Simulation summary

FeMnPd$_{6}$ (space group Fm$\bar{3}$m) was studied in PET-OMat-S (machine-learned potential), where its volume per atom equals 14.9 Å^3/atom.

Within SevenNet-l3i5 (machine-learned potential), α-NiS (space group P63/mmc) is found to have a volume per atom of 13.3 Å^3/atom. Experimentally, it has a volume of 13.60 Å³/atom (diffraction).

clinoenstatite (MgO$_{3}$Si) (+2.4% uniaxial strain along [100]) was studied in rigid-ion Morse (force field), where its volume per atom equals 10.8 Å^3/atom. In the lab, unstrained MgO3Si (P21/c) shows a volume of 10.46 Å³/atom (diffraction).

N$_{5}$Ti$_{3}$V$_{2}$ (space group R$\bar{3}$m) (at 10 GPa) was studied in PET-MAD-S 1.6 (machine-learned potential), where its volume per atom equals 8.9 Å^3/atom.

Within PBEsol+D3(BJ), stishovite (O$_{2}$Si) (space group P4$_{2}$/mnm) is found to have a volume per atom of 7.8 Å^3/atom. Experiment gives O2Si (P42/mnm) a volume of 7.75 Å³/atom (diffraction).

VS2 (space group P-3m1) (+1.2% biaxial strain in the (0001) plane) was studied in PBE+D3(BJ), where its volume per atom equals 16.2 Å^3/atom.

ordered CoGe$_{0.25}$Si$_{0.75}$ (space group R3) (-1% biaxial strain in the (0001) plane) was studied in DFT (PBE), where its volume per atom equals 11.2 Å^3/atom.

Within rev-vdW-DF2, PbS$_{2}$Zn (space group R$\bar{3}$m) (-4.5% biaxial strain in the (0001) plane) is found to have a volume per atom of 24.3 Å^3/atom.